Computed values

Within PBEsol, ordered NaSbSe₀.₅S₁.₅ (space group #6) (remark: doubtful) is found to have a hole mass (harmonic mean over directions) of 0.688 m_e.
The point defect Pb_Mg (7-fold site) in Zn₂PdMg₄ (space group #166) (1/16 substitution) was studied in MS-B86bl, where its density of states within about 0.4 eV of the Fermi level equals 0.327 states/eV per atom.
Within PBEsol, a (001)-oriented slab of Au₃Pd₄ (parent-cubic {110} orientation, thickness of about 10 Å, with replacement of the outermost palladium by nickel) is found to have a density of states within about 0.2 eV of the Fermi level of 1.384 states/eV per atom, a spin polarisation near the Fermi level of -70.54 % and a largest spin moment on one atom of 0.705 μB.
the SnSr₂ (001) surface (space group #62) (film 15.0 angstroms in thickness) was studied in PBEsol, where its surface energy equals 0.58 J/m².
An isolated sheet of CdTlFBr₂ (space group #11) (1L) was studied in LDA, where its cleavage energy equals 0.22 J/m².
Within PBEsol+SOC, the neutral point defect V_In (site 3 of 7) in ordered In₀.₈₇₅Al₀.₁₂₅N (space group #156) (48 atoms/cell) is found to have a net spin moment of the cell of 3.001 μB, a largest spin moment on one atom of 0.528 μB and a largest orbital moment on one atom, in size of 0.002 μB.
Within HSE06, Lu substituting for Ca in Ba2CaAl2P4 (space group P-1) (1 in 4) is found to have a substitution energy of -0.24 eV.
An isolated sheet of Bi₅SbS₂Te₇ (space group #8) (2 layers thick) was studied in rVV10, where its hole mass (harmonic mean over directions) equals 0.350 m_e.
Within r²SCAN, the point defect Zn_V in V (space group #229) (1/32 substitution) is found to have a density of states within about 0.4 eV of the Fermi level of 1.461 states/eV per atom.
The point defect In_Cd (site 3 of 3) in ordered Mg₀.₂₅Cd₀.₇₅Te (space group #6) (1/12 substitution) was studied in PBEsol (remark: doubtful), where its net spin moment of the cell equals 0.487 μB and its largest spin moment on one atom equals 0.109 μB.
When Ba2MoNiO6 (Fm-3m) is measured, a = 8.049 Å (diffraction). Within r²SCAN, double perovskite Ba2MoNiO6 (space group Fm-3m) (remark: not the ground state) is found to have a lattice constant a of 8.050 Å.
the Co₅Fe (010) surface (space group #65) (film 15.8 angstroms in thickness) was studied in PBEsol, where its work function equals 4.71 eV.
Within HSE06, Zn₅CdMgO₇ (space group #160) is found to have a lattice constant a of 3.267 Å and a lattice constant c of 56.66 Å.
Within HSE06, Mg3Au2Zn2 (space group Cmmm) (remark: doubtful: it includes the strain energy of another functional's geometry) is found to have an energy of formation of -0.32 eV per atom.
Within r²SCAN, CrCs₃F₆ (space group #225) is found to have an energy of formation of -3.12 eV per atom.
Within HISS, the Sc₂S₃ (010) surface (space group #70) (film 5.1 angstroms in thickness) is found to have an ionization potential of 6.69 eV.
The point defect Ge_In in InAgMg₂Te₄ (space group #121) (1/4 substitution) was studied in PBEsol, where its substitution energy equals 1.23 eV.
A (101̄0)-oriented slab of GaRhLa (~12 Å thick, indexed on the ordered crystal's axes, outermost La replaced by Zr) was studied in rev-vdW-DF2, where its work function equals 3.96 eV.
As measured, Sr2SiS4 (monoclinic P21/m) has a band gap of 4.35 eV (powder, diffuse reflectance). Sr₂SiS₄ (space group #40) was studied in HSE06, where its calculated widest gap near the Fermi level equals 4.438 eV and its calculated gap between filled and empty levels equals 4.438 eV.
The point defect Au_Cu in CuSr₂Ba₂ (space group #123) (doped with 25% gold) was studied in HSE06, where its density of states within about 0.4 eV of the Fermi level equals 0.883 states/eV per atom.
A neutral As-on-In antisite (site 3 of 6) in In6AlAs6Sb (space group R3m) (42-atom cell) was studied in r2SCAN+rVV10, where its net spin moment of the cell equals 0.000 μB and its largest spin moment on one atom equals 0.000 μB.
Within PET-OMAD-S (machine-learned potential), Al₃AuSc₂ (space group #194) is found to have a volume of 17.5 Å³ per atom.
Within HSE06, the Ru₂Mo₄NbTi (112̄0) surface (space group #166) (film 11.0 angstroms in thickness) is found to have a density of states within about 0.2 eV of the Fermi level of 0.770 states/eV per atom.
the Ag₂SiSe₃ (100) surface (space group #36) (film 6.0 angstroms in thickness) was studied in PBEsol, where its ionization potential equals 5.40 eV.